Computed values

Crystal, Space group, Case, measured, Method, Remark, Result
monoclinic KYbW2O8, -, -, -, r²SCAN+D3, in its own antiferromagnetic order, net magnetization 0.00 μ_B/atom
NaAlGe, P4/nmm, -, -, vdW-DF-cx, -, formation energy per atom -0.21 eV per atom
NaLuS2, R-3m, single point on the r2SCAN geometry, -, PBE0, -, calculated E_gap 3.97 eV
PrPt2, Fd-3m, -, -, r²SCAN+rVV10, -, formation energy per atom -1.10 eV per atom
MnP-type IrSi, -, -, formation enthalpy = -0.667 eV per atom, r²SCAN0, -, formation energy per atom -0.95 eV per atom
L10 MnPt, -, -, "ordered moment = 4.3 μB (for Mn, atomically ordered)", revTPSS, -, spin moment of manganese 3.68 μB
Gd4GaSbS9, Aea2, -, band gap = 2.41 eV (orthorhombic), vdW-DF3-opt2, -, calculated min. direct gap 1.54 eV
BaMn2As2, I4/mmm, -, -, revPBE, in its own antiferromagnetic order, net magnetization 0.00 μ_B/atom
W5Si3-type Cr5Si3, -, -, -, revTPSS, in its own antiferromagnetic order, net magnetization 0.00 μ_B/atom
Pb2MnO4, P-421c, -, -, "r²SCAN, corrected for spin-orbit coupling", -, formation energy per atom -1.54 eV per atom
cubic SrGeO3, -, -, -, BLYP, -, unit-cell parameter a 3.897 Å
chalcopyrite CuGaSe2, I-42d, on the r2SCAN structure, "band gap = 1.65 eV (chalcopyrite, direct)", r²SCANh, -, calculated min. direct gap 1.22 eV
Hf2SnC MAX phase, -, -, -, PBE0, -, volume per atom 17.3 Å^3/atom
Cu3N, Pm-3m, -, -, vdW-DF3-opt2, the highest polar mode's, TO phonon wavenumber at the Brillouin zone centre 649 cm^-1
TlAgTe2, I-4m2, -, volume = 29.23 Å³/atom (diffraction), r²SCAN+rVV10, -, volume per atom 29.1 Å^3/atom
Cs4Ge(P2Se6)2, Pca21, -, -, PBE+D3, -, formation energy per atom -0.56 eV per atom
α-SnSe, -, -, formation enthalpy = -94.1 kJ/mol (298 K), rev-vdW-DF2, -, formation energy per atom -0.47 eV per atom
rock-salt CaS, -, -, a = 5.69 Å (cubic), PBE+D3, -, unit-cell parameter a 5.634 Å
rock-salt MnO, Fm-3m, using the r2SCAN+U-optimized structure, "band gap = 4.13 eV (powder, UV-vis spectroscopy)", G0W0@r²SCAN, -, calculated E_gap 2.81 eV
rock-salt ZrC, -, -, "volume = 12.98 Å³/atom (298 K, diffraction)", rev-vdW-DF2, -, volume per atom 12.9 Å^3/atom
Nb2SnC MAX phase, P63/mmc, -, -, vdW-DF-cx, -, volume per atom 15.6 Å^3/atom
EuF3, Pnma, -, "a = 6.616, b = 7.013, c = 4.392 Å (diffraction, on the paper's own axes)", rVV10, -, unit-cell parameter a 6.700 Å; b-axis length 7.089 Å; lattice parameter c 4.403 Å
Cs2Hg3I8, Cm, -, -, vdW-DF-cx, -, formation energy per atom -0.69 eV per atom
FePS3, C2/m, -, "ordered moment = 4.52 μB (monoclinic layered, single crystal, for Fe, 2 K, single-crystal neutron diffraction)", rev-vdW-DF2, -, spin moment of iron 0.00 μB
KCu4AsS4, P21, -, -, rVV10, -, formation energy per atom -0.40 eV per atom
A15 Zr3Au, -, -, -, BLYP, -, formation energy per atom -0.36 eV per atom
half-Heusler TiPtSn, -, -, -, revPBE, -, formation energy per atom -0.81 eV per atom
Na2In2SiS6, Cc, -, "volume = 24.43 Å³/atom (293 K, diffraction)", revPBE, -, volume per atom 27.5 Å^3/atom
Ca2Ge, Pnma, -, "a = 7.734, b = 4.834, c = 9.069 Å (diffraction, on the paper's own axes)", SCAN, -, unit-cell parameter a 7.624 Å; b-axis length 4.823 Å; lattice parameter c 8.976 Å
filled skutterudite CaFe4Sb12, -, -, "a = 9.14 Å (powder, 3 K, diffraction)", HSE06+D3, -, unit-cell parameter a 9.053 Å
MoPt2-type VPt2, -, -, "a = 2.724 Å (X-ray powder diffraction, on the paper's own axes)", HSEsol, -, unit-cell parameter a 2.710 Å; b-axis length 3.802 Å; lattice parameter c 8.258 Å
rock-salt LaN, Fm-3m, -, a = 5.28 Å (rock-salt), B3LYP, -, unit-cell parameter a 5.344 Å